DFT (r2SCAN) gives tetragonal KSrZrNbO₆ (P4/nmm) (+2.25% biaxial strain in the (001) plane, other dimensions held) (remark: doubtful) an average electron effective mass of 0.48 mₑ.
DFT (LDA) gives V3PdCu3Mg (P4mm) (on the lattice of V3PdCu3Zn) a mean density of states in a window of roughly ±0.2 eV centred on EF of 0.568 states/eV per atom.
rSCAN predicts that Ta3NbAl4 (I4/mmm) (on the lattice of Ta3NbRu4) has a mean density of states in a window of roughly ±0.2 eV centred on EF of 0.644 states/eV per atom.
r2SCAN+D3(BJ) gives 2H-WSSe (-1% biaxial strain in the (0001) plane) a minimum optical phonon frequency ω_min at the Γ point (imaginary modes negative) of 24.73 cm-1.
DFT-PBEsol gives Si2GeO6 (C222) an E_form of -2.4 eV/atom.
DFT-PBEsol gives Na2NiCl4 (I41/amd) (spins ferromagnetic) a total magnetic moment per atom of 0.3 μB per atom.
Experimentally, GaAlO3 (alloy, R-3c) has a band gap of 6.45 eV (film, XPS energy-loss onset). PBE0@PBE predicts that GaAlO3 (Cm) has a calculated lowest direct band-gap energy E_dir of 5.597 eV.
DFT (LDA) predicts that CdZnGa4O8 (F-43m) has a harmonic mean of the directional hole effective masses of 1.891 mₑ.
PET-OMAD-S (machine-learned potential) predicts that MgGeN2 (R3m) (+2% biaxial strain in the (0001) plane) (remark: without LO-TO splitting) has a highest-frequency Γ mode without LO–TO splitting of 795 cm-1.
SevenNet-0+D3(BJ) (machine-learned potential) gives rhombohedral Li₂TaSbO₆ (R3) (at 9 GPa) a volume of 10 A^3/atom.
PET-OMAD-S+D3(BJ) (machine-learned potential) predicts that monoclinic HfGeSiN₄ (Cm) (-1.2% biaxial strain in the (001) plane) has an E_strained − E_unstrained of 4.172 meV/atom and a mean in-plane stress σ∥ (positive = tensile) of -5.133 GPa.
DFT-PBEsol gives orthorhombic Ru₃Co (Pmm2) (on the lattice of Ru3Pt) a calculated band gap of 0.0 eV.
rVV10 predicts that orthorhombic Ga₂B₂N₃P (Pmm2) has a volume of 14 A^3/atom.
PBE0 predicts that orthorhombic CsPbBr3 (Pnma) (+2.4% biaxial strain in the (001) plane, other dimensions held) has a calculated lowest direct band-gap energy E_dir of 4.538 eV.
DFT-PBE predicts that a sheet of PbZnSe2 (+1.5% biaxial strain in its plane) (remark: without LO-TO splitting) has a highest-frequency Γ mode without LO–TO splitting of 222 cm-1.
rev-vdW-DF2 gives trigonal chromium disulfide (P-3m1) (+1.6% biaxial strain in the (0001) plane) a lattice constant a of 3.363 Å, a lattice parameter c of 5.228 Å, a density of 3.766 g cm⁻³, a mean distance to the closest neighbouring atom of 2.350 Å, a shortest S–X distance (X in the first shell) of 2.350 Å and a longest S–X distance (X = first-shell neighbor) of 2.350 Å.